Simulation summary

With DFT (PBEsol), we obtain for PtRhNi in P3m1 a magnetic moment per atom of 0.53 μ_B/atom.
With SOGGA11, we obtain for PdNi3Au3In3 in P3m1 a volume per atom of 18.1 Å³/atom.
With r2SCAN-L, we obtain for Mg2Sn3ZnO6 in Pm a photon energy at which the absorption coefficient reaches 10 μm⁻¹ of 2.049 eV, a reflectance at 589 nm of 27.24 %, a real part of the complex refractive index at 589 nm of 3.050, an extinction coefficient k at 589 nm of 0.604, a real part of the complex refractive index at 193 nm of 1.587 and an extinction coefficient k at 193 nm of 1.310.
Calculations on Hf4CrN5 in R-3m with DFT (PBEsol) yield a formation energy per atom of -1.67 eV per atom.
With SevenNet-0 (machine-learned potential), we obtain for Sr4Al5Sn in Amm2 a Hill shear modulus of 11.92 GPa, a Hill-averaged Young's modulus of 31.81 GPa, a Poisson's ratio (Voigt–Reuss–Hill average) of 0.334, a vL (polycrystal) of 3.850 km/s, a polycrystalline shear wave velocity of 1.921 km/s and an elastic-constant Debye temperature TD of 204.1 K.
Calculations on C2Cl3N in Cmc2_1 (at 3 GPa) with HSE06+D3 yield a me* of 1.11 m₀.
With r2SCAN meta-GGA, we obtain for CuGe2SeTe2 in Imm2 a volume per atom of 25.7 Å³/atom.
When CoPt3 (Pm-3m) is measured, the ordered moment is 1.64 μB (Cu3Au type, for Co, atomically ordered). Calculations on L12-ordered CoPt3 with MS-PBEl yield a DOS near EF (about ±0.2 eV) of 1.360 states/eV per atom, a mean Fermi velocity ⟨vF⟩ of 3.278 10⁵ m/s, a spin polarisation of the electronic states near the Fermi level of -49.19 % and a largest local spin magnetic moment μ_spin of 2.185 μB.
With MACE-MPA-0 (machine-learned potential), we obtain for NiCo2Sn2 in Pmma a K0 of 150 GPa.
With r2SCAN+D4, we obtain for B6NP5 in Pmm2 (-3% biaxial strain in the (001) plane) a directionally averaged hole effective mass (harmonic mean) of 0.323 m₀ and a median ħω of optical transitions of 6.845 eV.
Calculations on Ag5Pd3Al in Imm2 (-2.4% biaxial strain in the (010) plane) with r2SCAN meta-GGA yield a lattice parameter along the a axis of 3.786 Å, a b of 9.065 Å, a unit-cell parameter c of 8.340 Å, a density of 10.27 g/cm3, a mean NN distance of 2.694 Å and a d_min(Al–first shell) of 2.641 Å.
Calculations on ScB6As7 in R3 with PET-OMat-S (machine-learned potential) yield a softest optical mode frequency at q = 0 (negative if unstable) of 77.76 cm-1.
Calculations on Fe2P2O7 in P2_1/c with PBEsol+SOC yield a largest local spin magnetic moment μ_spin of 3.605 μB and a maximum absolute m_orb over all atomic sites of 0.112 μB.
With MACE-MPA-0 (machine-learned potential), we obtain for Sc4IrCo in P4/mmm a Hill shear modulus of 33.39 GPa, a Hill-averaged Young's modulus of 86.29 GPa, an elastic stiffness coefficient c11 of 133.2 GPa, an elastic stiffness coefficient c12 of 41.01 GPa, an elastic stiffness coefficient c13 of 48.29 GPa and an elastic stiffness coefficient c33 of 89.58 GPa.
Calculations on MoCu3 in Pmmm with mBEEF (remark: doubtful: it includes the strain energy of another functional's geometry) yield a relative total energy (Pmmn phase taken as zero) of -123.7 meV per atom.
With HSE06 hybrid DFT, we obtain for SrK6F8 in R-3 a calculated lowest direct band-gap energy E_dir of 7.514 eV.
Calculations on Zn4S2SeTe in Pm (-2.4% biaxial strain in the (001) plane, other dimensions held) with HSE06 hybrid DFT yield a me* of 0.20 m₀.
With WC, we obtain for ZrRuSi in P-62m (+4.5% uniaxial strain along [11-20]) a DOS near EF (about ±0.2 eV) of 0.519 states/eV per atom.
Calculations on ZrVN2 in P3m1 (+2% biaxial strain in the (0001) plane) with DFT (PBEsol) yield a volume per atom of 10.3 Å³/atom.
With DFT (PBEsol), we obtain for Na2AlScTe4 in P2/m a calculated VBM–CBM gap of 0.00 eV.
With DFT-LDA, we obtain for CsSrCO3F in P-6m2 (-2% biaxial strain in the (11-20) plane) a calculated lowest direct band-gap energy E_dir of 4.260 eV.
Measurements on C20H14N2O8 (P-1) at ambient pressure find a volume of 9.84 Å³/atom (296 K, diffraction). With HSE06+D3(BJ), we obtain for C20H14N2O8 in P-1 (at 4 GPa) a volume per atom of 8.2 Å³/atom.
With PBEsol+DMFT, we obtain for Hf6ZrTiN2 in P4/mmm a maximum long-time d-shell magnetic moment in the paramagnetic phase of 0.380 μB, a largest instantaneous d-shell magnetic moment of 1.656 μB and a quasiparticle mass enhancement of 1.100.
Measurements on unstrained Ga2S3 (Cc) find a volume of 21.34 Å³/atom (294 K, diffraction). Calculations on monoclinic Ga2S3 in Cc (+2.4% biaxial strain in the (001) plane) with r2SCAN meta-GGA yield a volume per atom of 22.8 Å³/atom.
With r2SCAN meta-GGA, we obtain for V5Ta in P-62m a DOS near EF (about ±0.2 eV) of 1.546 states/eV per atom.
Calculations on RuN3O3Br in P63mc with r2SCAN+D3(BJ) (remark: doubtful) yield a directionally averaged hole effective mass (harmonic mean) of 2.252 m₀.
With SCAN+rVV10, we obtain for K2Ba2SbBi in P4mm a volume per atom of 48.9 Å³/atom.
Calculations on Ga3InN2As2 in Pm with RPA@r2SCAN yield a formation energy per atom of -0.19 eV per atom.
With r2SCAN meta-GGA, we obtain for MgAg2GeTe4 in Ama2 (remark: doubtful: the gap is so narrow that the bands may be inverted) a me* of 0.12 m₀.
Calculations on LiNaBi2Te4 in Imma (Imma order with 46% unlike pairs) with DFT-LDA yield a calculated VBM–CBM gap of 1.19 eV.
Calculations on orthorhombic BaCu2Se2 (+1.2% biaxial strain in the (001) plane) with DFT (PBEsol) yield a me* of 0.13 m₀.
With r2SCAN meta-GGA, we obtain for BaLa2O2 in I4/mmm (+2% biaxial strain in the (110) plane) a volume per atom of 35.9 Å³/atom.